| formula | symmetry | case | measured | theory | remark | result |
|---|---|---|---|---|---|---|
| LaSc2Al3 | P4/mmm | (110) surface, 4.9 Å film | - | r2SCAN+SOC | - | near-Fermi-level density of states (DOS, window half-width ≈ 0.2 eV) 0.683 states/eV per atom |
| cubic SRO | Pm-3m | - | SrRuO3 (Pnma): band gap = 0 eV (a metal, no gap) | PBEsol+DMFT | - | theoretical energy band gap 0.00 eV |
| InIr2Sc | Fm-3m | Mg_{In} center, 1 in 8 | - | HSE12s | - | near-Fermi-level density of states (DOS, window half-width ≈ 0.4 eV) 0.103 states/eV per atom |
| I5K2Mn(100) | I4mm | 8.3 Å film | - | DFT (PBEsol) | - | magnetization M 0.50 Bohr magnetons per atom |
| GeO6ScTa | P42nm | - | - | r2SCAN+D3(BJ) | - | theoretical Eg (direct) 2.917 eV |
| NbTa6 | - | (100)-oriented film, about 10 Å thick ({210} on the underlying cubic axes), with Hf for the outermost Ta | - | r2SCAN+D3(BJ)-ATM | - | WF 3.69 eV |
| zinc-blende cadmium sulphide | F-43m | Si_{Cd} center, 1 in 16 | - | r2SCAN+rVV10 | - | ΔE_sub 2.79 eV |
| Mo3S4Te4V | Imm2 | - | - | rVV10 | - | a 3.404 Å; cell parameter along the b axis 26.77 Å; cell length c 5.855 Å |
| rhombohedral AlBiO3 | R3c | - | a = 5.375, c = 13.393 Å (trigonal) | r2SCAN meta-GGA | - | a 5.369 Å; cell length c 13.32 Å |
| Zr2Ta3Ir | P63/mmc | - | - | DFT (PBEsol) | without LO-TO splitting | top zone-centre optical mode 247 cm⁻¹ |
| Se8SnTaTi2 | P3m1 | - | - | r2SCAN+D3(BJ) | - | near-Fermi-level density of states (DOS, window half-width ≈ 0.4 eV) 0.331 states/eV per atom |
| Ba4InZn2(10-11) | R-3m | 9.8 Å film | - | HSE06 hybrid DFT | doubtful: it includes the strain energy of another functional's geometry | surface formation energy 0.28 J m⁻² |
| MgZn3Te4 | P3m1 | - | - | PET-OMAD-S+D3(BJ) (machine-learned potential) | - | average volume per atom 28.2 A^3/atom |
| La2PtSn2(010) | C2/m | 9.3 Å film | - | r2SCAN meta-GGA | - | WF 3.48 eV |
| HfN6Nb3Ta2 | P-6m2 | O_{N} center (next to 6 Nb), 1 in 24 | - | MACE-MPA-0 (machine-learned potential) | - | ΔE_sub -0.20 eV |
| Al3NiY(001) | Pnma | 15.8 Å film | - | DFT (PBEsol) | - | surface formation energy 1.85 J m⁻² |
| CsLi2Sb(100) | Pmmn | 9.5 Å film | - | r2SCAN meta-GGA | - | ionization potential 3.38 eV |
| SrPdIn | P-62m | (10-10) surface, 19.6 Å film | - | HSE06 hybrid DFT | doubtful | near-Fermi-level density of states (DOS, window half-width ≈ 0.2 eV) 0.457 states/eV per atom |
| CsBrF6 | R-3m | - | - | r2SCAN-L | doubtful: it includes the strain energy of another functional's geometry | formation energy from the elements -1.52 eV per atom |
| Al6Au2Ba2Si3 | I4mm | neutral V_{Al} center (4-fold site), 26-atom cell | - | r2SCAN meta-GGA | - | mean outward relaxation of the nearest neighbours around the defect 0.074 Å; maximum host-atom displacement 0.094 Å |
| Al5RhY | P4/mmm | neutral V_{Al} center (12-fold site), 56-atom cell, from the pure elements | - | r2SCAN meta-GGA | doubtful | E_form 2.19 eV |
| Ga9S3Se5Te | P31m | close pair | - | SCAN | doubtful: it includes the strain energy of another functional's geometry | defect–defect interaction energy (negative if attractive) 0.109 eV |
| Na2UO4 (sodium monouranate) | Pbam | (100) surface plane, 8.5 Å film | - | HSE06 hybrid DFT | - | electron affinity χ 3.13 eV |
| TaCo6Si6 | P6/mmm | (10-11) surface, 10.9 Å film | - | HISS | doubtful: it includes the strain energy of another functional's geometry | surface formation energy 2.68 J m⁻² |
| BiInNi2O6 | R3 | Pb_{Bi} center, 1 in 4 | - | r2SCAN meta-GGA | - | a 5.322 Å; cell length c 13.48 Å; doped-site bond distance d_avg, averaged over the 6 nearest neighbours 2.228 Å; relative change in volume per atom 2.065 % |
| Sc2Ga3AlN6 | Cmmm | (010) surface, 19.2 Å film | - | sX-LDA | - | ionization potential 4.33 eV |
| AsGa2In3Sb4 | C2 | Ge_{Ga} center (site 2 of 2), 1 in 6 | - | r2SCAN meta-GGA | doubtful | ΔE_sub 1.11 eV |
| IrV9(110) | C2/m | 7.9 Å film | - | DFT (PBEsol) | - | surface formation energy 3.13 J m⁻² |
| Au2In3 | P-3m1 | Ag_{Au} center, 8.33% Ag | - | r2SCAN meta-GGA | doubtful | near-Fermi-level density of states (DOS, window half-width ≈ 0.4 eV) 0.371 states/eV per atom |
| Mn2NiO8 | - | 2D form | - | r2SCAN meta-GGA | - | electron affinity χ 7.00 eV |
| As9CsMg12Rb2 | Cmmm | - | - | r2SCAN meta-GGA | - | average volume per atom 26.4 A^3/atom |
| Se6TiV2 | C2/m | - | - | rVV10 | - | K0 36 GPa |